Computed values

* TiV<sub>2</sub>W (space group Immm), (100) biaxial strain, ε = -1%: HSE12s density of states N(E) averaged over approximately E<sub>F</sub> ± 0.2 eV 1.092 states/eV per atom, average Fermi velocity 3.513 10⁵ m/s, strain energy 2.552 meV per atom, avg. in-plane stress (+ = tension) -2.274 GPa
* Ru4CoAl5 (space group P4/mmm), on the lattice of Cu4CoAl5: r²SCAN theoretical E<sub>gap</sub> 0.00 eV
* C<sub>7</sub>H<sub>6</sub>N<sub>4</sub>S (space group P-1): r2SCAN+D4 atomic volume 10.8 Å³ per atom; vs measured: volume = 11.13 Å³/atom (100 K, diffraction)
* InGa<sub>4</sub>Al<sub>2</sub>As<sub>7</sub> (space group R3m): HSE theoretical E<sub>gap</sub> 1.06 eV
* θ-manganese mononitride (space group I4/mmm): LAK total magnetic moment per atom 0.00 μB/atom
* Pb<sub>2</sub>AlTaO<sub>6</sub> (space group Fm-3m): HSE lattice parameter a 5.542 Å, c lattice constant 7.839 Å, volumetric mass density 9.909 g/cm³, avg. NN distance r<sub>NN</sub> 2.105 Å
* C<sub>4</sub>H<sub>5</sub>ClN<sub>2</sub>O<sub>4</sub> (space group P2<sub>1</sub>/c), at p = 3 GPa: r2SCAN+rVV10 (remark: doubtful) direction-averaged hole mass m<sub>h</sub> (harmonic mean) 7.866 mₑ
* CoNiCu3 (space group Imm2): OFR2 total magnetic moment per atom 0.40 μB/atom
* MoIrAu (space group P2<sub>1</sub>/m): GGA-PBEsol lowest ω<sub>opt</sub>(Γ) (< 0 if imaginary) 80.45 cm^-1
* FeCo<sub>4</sub>Zn<sub>2</sub>Sn (space group P4/mmm): LDA lowest ω<sub>opt</sub>(Γ) (< 0 if imaginary) 96.72 cm^-1
* Ag9Cu3Sn4 (space group Pm): r²SCAN atomic volume 17.7 Å³ per atom
* LaYAl2O6 (space group Pmma), Pmma order with 33% unlike pairs: r²SCAN ΔH<sub>f</sub> -3.67 eV/atom
* BaSrLaBiO<sub>6</sub> (space group Cm): B1WC energy at which optical absorption first reaches 10 per micrometre 4.277 eV, optical reflectance for 589 nm light 11.85 %, index of refraction n for 589 nm light 2.050, optical extinction coefficient at a wavelength of 589 nm 0.000, index of refraction n for 193 nm light 2.307, optical extinction coefficient at a wavelength of 193 nm 0.094
* TiMoTaC3 (space group C2/c): WC (remark: doubtful: it includes the strain energy of another functional's geometry) ΔH<sub>f</sub> -0.58 eV/atom
* V<sub>4</sub>Mo<sub>3</sub>Fe (space group P4/mmm): SevenNet-0 (machine-learned potential) ΔH<sub>f</sub> -0.16 eV/atom
* Sn<sub>3</sub>HfSSe<sub>7</sub> (space group Cm), +1% uniaxial deformation along [010]: HISS theoretical minimum direct band gap 1.196 eV